CdCu₂GeS₃Se (space group Cm, monoclinic), point defect Na(Cd), on 1 of 4 sublattice sites
functional: DFT-r2SCAN
a-axis length: 7.904 angstrom
lattice parameter b: 7.953 angstrom
c lattice constant: 6.524 angstrom
average of the 4 shortest interatomic distances from the doping site: 2.663 angstrom
relative change in mean atomic volume: 0.263 %

Ru₃Sr₂O₈ (space group C2/m, monoclinic)
functional: MACE-MPA-0 (machine-learned potential)
minimum optical phonon frequency ω_min at the Γ point (imaginary modes negative): 77.68 cm⁻¹

CaCs₂I₄ (space group I4/mmm, tetragonal)
functional: r2SCAN+D3(BJ)
computed Eg (direct): 4.319 eV

CaRh2GaSi (space group I4mm), As substituting for Si, 1 in 5
functional: DFT-HSE06
DOS within ~0.4 eV of EF: 0.294 states/eV per atom

Al₄Ni₂PtIr (space group I4mm, tetragonal)
functional: MACE-MPA-0 (machine-learned potential)
G_Hill: 49.80 GPa
Young's modulus (Voigt–Reuss–Hill average): 137.4 GPa
c11: 289.0 GPa
c12: 102.7 GPa
c13: 181.9 GPa
c33: 196.8 GPa

IrCoPbO6 (space group P-31m)
functional: DFT-r2SCAN
a-axis length: 5.033 angstrom
c lattice constant: 9.425 angstrom
mass density: 8.904 g/cm^3
average nearest-neighbour interatomic distance: 1.950 angstrom
mean interatomic distance between lead and its 6 nearest neighbouring atoms: 2.274 angstrom

Pt₄Mo (space group I4/mmm, tetragonal), (110) facet, 7.7 Å thick film
functional: DFT-r2SCAN
electron work function: 5.1 eV

In₆AsSb₅ (space group Amm2, orthorhombic), (110) facet, 8.4 Å thick film
functional: vdW-DF-cx
remark: doubtful: it includes the strain energy of another functional's geometry
surface energy: 0.5 J m-2

FeMgRb₂H₆ (space group P3̄m1, trigonal)
functional: PET-OMat-S (machine-learned potential)
G_Hill: 12.38 GPa
Young's modulus (Voigt–Reuss–Hill average): 31.12 GPa
c11: 35.18 GPa
c12: 13.87 GPa
c13: -1.18 GPa
c33: 112.1 GPa

AlCo₂Hf (space group Fm3̄m, cubic), neutral point defect V(Co), 32-atom host supercell
functional: r2SCAN+rVV10
remark: doubtful
DOS within ~0.4 eV of EF: 0.369 states/eV per atom
spin polarization around the Fermi energy: 48.29 %
net μ_spin per cell: 5.555 μB
highest spin magnetic moment among all atomic sites: 1.071 μB

ZnAg₂SiS₂Se₂ (space group P1, triclinic)
functional: rSCAN
computed bandgap energy: 1.2 eV

ZnBa₂ (space group I4/mmm, tetragonal)
functional: HISS
DOS within ~0.4 eV of EF: 0.851 states/eV per atom

NbTi (space group Pm3̄m, cubic), (110) facet, 4.6 Å thick film
functional: DFT-PBEsol
surface energy: 2.0 J m-2

AlAgTlF₅ (space group Imm2, orthorhombic)
functional: rev-vdW-DF2
remark: doubtful: the cell and its end members may not have kept one structure
ΔH_mix relative to Tl₂AlF₅ (I4mm) and Ag₂AlF₅ (I4mm): 16.09 meV atom⁻¹

BiGaTeO6 (space group P312), (11-20) surface, 10.4 Å film
functional: DFT (LDA)
computed bandgap energy: 2.2 eV
expt.: bulk BiGaTeO6 (P312): band gap = 3.49 eV (298 K, UV-vis diffuse reflectance)

Cu₂SiSe₃ (space group Cmc2₁, orthorhombic)
functional: DFT-PBEsol
effective mass of electrons: 0.08 mₑ

AlCuNiZr (space group P6̄m2, hexagonal), (112̄0) facet, 4.1 Å thick film
functional: optPBE-vdW
electron work function: 4.4 eV

FrSeO₂F (space group P2₁/m, monoclinic)
functional: DFT-HSE06
computed Eg (direct): 5.376 eV

Cd₂MgS₂Te (space group Cm, monoclinic)
functional: BEEF-vdW
computed bandgap energy: 0.3 eV

ZrOTe (space group P4/nmm, tetragonal)
functional: r2SCAN+rVV10
effective mass of electrons: 1.03 mₑ

NbSn5 (space group Pmma), Ti substituting for Nb, 1 in 4
functional: MACE-MPA-0 (machine-learned potential)
remark: doubtful: it relaxed to a cell whose proportions differ from the given one's by over 8%
ΔE_sub: -0.5 eV

Ga₂Sc₆N (space group Fm3̄m, cubic)
functional: DFT-HSE06
DOS within ~0.2 eV of EF: 0.764 states/eV per atom

ZrHfSbAs (space group P6̄m2, hexagonal), neutral point defect Sb(Zr), relative to the pure elements, supercell of 32 atoms
functional: DFT-HSE06
remark: doubtful: it includes the strain energy of another functional's geometry
formation energy E_f: 3.9 eV

Ba2Ca2Sn2AsP3 (space group Cm)
functional: DFT-HSE06
mean interatomic distance between arsenic and its 3 nearest neighbouring atoms: 2.861 angstrom
mean interatomic distance between phosphorus and its 3 nearest neighbouring atoms: 2.753 angstrom